{"compound": "In₃Cu₅O₄", "space_group": "C2", "system": "-1% biaxial strain in the (001) plane", "method": "PBEsol", "volume per atom [Å³/atom]": 16}
{"compound": "cubic perovskite CaMoO₃", "system": "at 3 GPa", "method": "PBEsol", "lowest zone-centre optic mode frequency (negative when imaginary) [cm⁻¹]": 27.32}
{"compound": "Mo₃Se₅S", "system": "sheet", "method": "LDA", "theoretical direct gap E_g,dir [eV]": 1.492}
{"compound": "MgZn₄O₅", "space_group": "Cm", "system": "+0.5% biaxial strain in the (100) plane", "method": "HSE06@PBE", "theoretical band gap [eV]": 2.9, "experimental value": "Mg0.2Zn0.8O (wurtzite, P63mc): band gap = 3.58 eV (film, 300 K, UV-Vis transmittance and reflectance)"}